| Formula | Space group | System | Method | Remark | Result | measured |
|---|---|---|---|---|---|---|
| MgScSe2I | I-4m2 | P = 3 GPa | DFT-r2SCAN | - | a 4.182 Å; c-axis length 15.92 Å; theoretical density 4.222 g/cm3; average nearest-neighbor distance ⟨d_NN⟩ 2.623 Å; min. Mg–1NN distance 2.544 Å; longest Mg–neighbour distance in the first coordination sphere 2.544 Å | - |
| Ti2NbTaSi8 | Pmm2 | - | PET-OMat-S (machine-learned potential) | - | average volume per atom 14.7 Å³/atom | - |
| Mn3SeO6 | R3 | - | RPBE | - | magnetic moment 0.70 μB per atom | - |
| CeIr3B2 | P6/mmm | fixed LuIr3B2 cell | DFT-PBE | - | magnetic moment 0.08 μB per atom | - |
| Mn2AlO5 | Cmcm | - | PBE+U | - | ΔH_f -2.33 eV per atom | - |
| L12 AuAg3 | - | - | PW91 | - | electronic density of states near the Fermi level (within about 0.2 eV) 0.273 states/eV per atom; VRH shear modulus G 27.51 GPa; Young's modulus E in the Hill approximation 75.47 GPa; single-crystal elastic constant C11 116.0 GPa; single-crystal elastic constant C12 89.36 GPa; single-crystal elastic constant C44 44.51 GPa | - |
| Li2Sc2SiGe3O12 | P1 | - | DFT-PBE | - | average volume per atom 12.3 Å³/atom | - |
| MnFe | Pm-3m | - | DFT-PBEsol | - | magnetic moment 1.47 μB per atom | - |
| L12 PtNi3 | - | - | DFT-PBE | - | lowest zone-center optical phonon frequency (negative if imaginary) 149.7 cm-1 | - |
| ilmenite-type calcium metastannate | - | P = 9 GPa | PET-MAD-S 1.6 (machine-learned potential) | - | average volume per atom 12.6 Å³/atom | CaSnO3 (R-3) at ambient pressure: volume 13.29 Å³/atom (diffraction) |
| SrBrI | - | sheet | HSEsol | doubtful | valence band maximum below the vacuum level 7.79 eV | - |
| magnesium monosulfide | P63mc | - | B3LYP | - | calculated band gap 5.01 eV | - |